DFT results

At the revPBE+D3 level, orthorhombic octasulfur monoxide (S₈O) in Cmc2₁ shows a calculated lowest direct bandgap of 2.01 eV.
According to PBE, orthorhombic Ca₃CdPb₂ in Cmmm has a net magnetic moment μ of 0.0 μB per atom.
According to r²SCAN+U, KCuNiF6 in P4/nmm has a ρ of 3.93 g cm⁻³, an energy relative to the most stable decomposition products of 32 meV per atom and an electronic density of states at the Fermi level N(EF) of 0.12 per eV per atom.
At the PBEsol level, trigonal CsBaNb₂S₆ in P3̄m1 shows a net magnetic moment μ of 0.0 μB per atom.
According to r2SCAN, orthorhombic Re₃B in Cmcm (spin polarisation off) has a volume per atom of 12 A^3/atom. Experimentally, Re3B (Cmcm) has a volume of 12.21 Å³/atom (diffraction).
At the PBE level, Ba3Nb2S8 in R-3m shows a volume per atom of 29 A^3/atom.
At the HSE06 level, monoclinic Na₂Ta₃Cl₉ in C2/m shows a calculated E_gap of 1.8 eV.
At the G0W0 with the Bethe-Salpeter equation (from r²SCAN) level, triclinic potassium hydrogen selenite (KHSeO₃) in P1̄ (remark: estimated for the indirect exciton, with the direct one at 5.61 eV) shows a calculated G0W0+BSE optical gap of 5.41 eV.
At the RPBE against the same mixture level, CaNi3O6 in C2/m (compare: mixture) shows a RPBE energy relative to the mixture of competing phases of -25 meV per atom.
At the r2SCAN level, orthorhombic RbCrON in I2₁2₁2₁ shows a formation enthalpy of -1.2 eV atom⁻¹.
According to r2SCAN, tetragonal SmHgIn₆ in P4/mmm (remark: 4f moments left out) has a net magnetic moment μ of 0.0 μB per atom.
At the r2SCAN level, tetragonal NaPaN₂ in I4₁/amd (spin polarisation off) shows a ρ of 7.88 g cm⁻³ and a cohesive energy (E_coh) of 5.68 eV atom⁻¹.